Simulation summary

PET-OMAD-S (machine-learned potential) gives CaWO3 (Pm-3m) a minimum optical phonon frequency ω_min at the Γ point (imaginary modes negative) of -89.32 cm^-1.
PBEsol gives CoNiAl2 (P21) (at 9 GPa) a cell volume per atom of 11.3 A^3/atom.
PBEsol predicts that Ti3Ba4O10 (Cmce, orthorhombic) (pressure: 3 GPa) has a cell volume per atom of 13.4 A^3/atom.
r2SCAN gives an isolated sheet of WTe2 a CBM depth below vacuum of 3.75 eV.
PBEsol gives RuZrSr2O6 (P4/mmm, tetragonal) (remark: doubtful: it includes the strain energy of another functional's geometry) a ΔE_f of -2.62 eV/atom.
PET-OMAD-S+D3(BJ) (machine-learned potential) gives BiSbTe3 (R3m, rhombohedral) a cell volume per atom of 30.6 A^3/atom.
LDA predicts that wurtzite InN (-2.25% biaxial strain parallel to (10-10)) has a minimum optical phonon frequency ω_min at the Γ point (imaginary modes negative) of 81.26 cm^-1.
PET-OMat-S (machine-learned potential) predicts that geikielite (TiMgO3) (R-3, rhombohedral) has a cell volume per atom of 10.5 A^3/atom. In the lab, it shows a volume of 10.25 Å³/atom (diffraction).
PBE gives an isolated sheet of VSe2 a work function Φ of 5.00 eV.
r2SCAN gives HfZrSn2S8 (C2/m) a cell volume per atom of 23.7 A^3/atom.
PBE gives Sn2Si3CGe4 (R3m, rhombohedral) (+1.5% biaxial strain parallel to (0001)) a strain along the (0001) plane normal of -0.616 %.
PBE predicts that Sn2K2CS (P3m1, trigonal) (shear strain of +2.25% between the [1-100] and [0001] directions) has a near-Fermi-level density of states (DOS, window half-width ≈ 0.2 eV) of 0.747 states/eV per atom, an energy difference ΔE with respect to the unstrained lattice of 0.491 meV/atom and a τ of 0.263 GPa.
PET-OMat-S (machine-learned potential) gives Zr2CSn MAX phase (-0.75% biaxial strain parallel to (0001)) an energy difference ΔE with respect to the unstrained lattice of 1.642 meV/atom and a direction-averaged in-plane stress σ_ip (positive for tension) of -1.952 GPa.
PET-MAD-S 1.6 (machine-learned potential) gives ZrCs2F4Br2 (P4/mmm, tetragonal) (under uniaxial strain of -1% in the [001] direction) (remark: doubtful: it relaxed to a cell whose proportions differ from the given one's by over 8%) a cell volume per atom of 25.0 A^3/atom.
HSEsol gives an isolated sheet of BiSbSeTe2 (ε_biax = -1% in plane) a calculated energy band gap of 1.16 eV.
PET-OMat-S (machine-learned potential) gives ZnSnSeTe (Pm, monoclinic) a cell volume per atom of 31.1 A^3/atom.